Calculated properties

crystal & space group & case & experiment & theory & volume [Å³ per atom] \\
\hline
TlRbLi$_{2}$Te$_{2}$ & P4mm & - & - & vdW-DF & 33 \\
C$_{14}$H$_{12}$N$_{2}$O$_{4}$ & P-1 & biaxial ε$_{∥}$ = -0.8%, (001) plane & unstrained C14H12N2O4 (P-1): volume = 9.58 Å³/atom (150 K, diffraction) & rVV10 & 9 \\
NaHg2LaP2 & P-3m1 & - & - & r2SCAN & 24 \\
NiCo$_{4}$Ga$_{3}$ & P4/mmm & - & - & PET-OMat-S (machine-learned potential) & 12 \\